Hg4SiSe6 in Cc, (010) surface
functional: r2SCAN+rVV10
VBM depth below vacuum: 5.77 eV

cubic ThTaN₃(110) surface
functional: r2SCAN+rVV10
VBM depth below vacuum: 5.22 eV

MgZrO₃(0001) surface in R3̄
functional: r2SCAN+rVV10
VBM depth below vacuum: 6.13 eV

NiGeO3 in R-3, (0001) surface
functional: r²SCAN
VBM depth below vacuum: 5.34 eV

zinc blende ZnS(110) surface
functional: r2SCAN+rVV10
VBM depth below vacuum: 6.31 eV
lab value: ionisation energy = 7.5 eV ((110) face, photoemission)

Cu₇V₆O₁₉(011̄) surface in P1̄
functional: r2SCAN+U+rVV10
VBM depth below vacuum: 6.48 eV

CsTa(PO₄)₂(001) surface in C2/m
functional: r²SCAN
VBM depth below vacuum: 5.75 eV

RbYS₄(001) surface in P4/nbm
functional: r2SCAN+rVV10
VBM depth below vacuum: 0.92 eV

sigma-Ni₂P₂O₇(010) surface
functional: r2SCAN+U
VBM depth below vacuum: 7.53 eV

SbO(AsO₄) in P2₁2₁2₁, (001) surface
functional: r²SCAN
VBM depth below vacuum: 8.61 eV

Ba2FeNbO6 in Fm-3m, (110) surface
functional: r²SCAN
VBM depth below vacuum: 5.74 eV

Ni₆O₇(104) surface in P1̄
functional: r²SCAN
VBM depth below vacuum: 5.08 eV

Bi₇RhBr₈(010) surface in P2₁/c
functional: r2SCAN+rVV10
VBM depth below vacuum: 5.31 eV

SrGeTeO₆(21̄1̄2) surface in P312
functional: r2SCAN+rVV10
VBM depth below vacuum: 6.65 eV

Ga2Te3 in Imm2, (130) surface
functional: r²SCAN
VBM depth below vacuum: 5.62 eV

Ba₂Zr₇O₁₆(112̄3) surface in R3̄
functional: r²SCAN
VBM depth below vacuum: 6.24 eV

SrLu₂O₄(130) surface in Cmcm
functional: r²SCAN
VBM depth below vacuum: 4.20 eV

ordered ZnSe₀.₈S₀.₂(120) surface in I4̄
functional: r²SCAN
VBM depth below vacuum: 6.02 eV

KPbVO₄(100) surface in Pnma
functional: r²SCAN
VBM depth below vacuum: 5.76 eV

Sr₂PbN₂(001) surface in P4₂/mbc
functional: r²SCAN
VBM depth below vacuum: 3.39 eV

Ga4Al2O9 in P-3c1, (0001) surface
functional: r²SCAN
VBM depth below vacuum: 6.82 eV

RhAsS(100) surface in P2₁3
functional: r2SCAN+rVV10
VBM depth below vacuum: 5.22 eV

α-GeS(100) surface
functional: r2SCAN+D4
VBM depth below vacuum: 5.05 eV
lab value: GeS (orthorhombic layered, Pnma): ionisation energy = 5.74 eV (XPS)

orthorhombic Ca₃AsN(100) surface
functional: r²SCAN
VBM depth below vacuum: 2.05 eV

MgZr(BO3)2 in R-3, (01-12) surface
functional: r²SCAN
VBM depth below vacuum: 8.04 eV

As₄Se₄(021) surface in P2₁/c
functional: r2SCAN+rVV10
VBM depth below vacuum: 5.40 eV

BaNdCuTe₃(130) surface in Cmcm
functional: r²SCAN
remark: 4f levels left out
VBM depth below vacuum: 4.24 eV

DyAgO₂(011̄2) surface in R3̄m
functional: r²SCAN
remark: 4f levels left out
VBM depth below vacuum: 5.21 eV

SnGe₄O₉(100) surface in C2
functional: r²SCAN
VBM depth below vacuum: 6.34 eV

ordered Mg₀.₂Cd₀.₈Te(210) surface in I4̄
functional: r²SCAN
VBM depth below vacuum: 5.64 eV

Ba₃Al₃N₅(101̄) surface in P1̄
functional: r²SCAN
VBM depth below vacuum: 2.02 eV

SrV₂O₅(101) surface in Pmmn
functional: r²SCAN
VBM depth below vacuum: 3.94 eV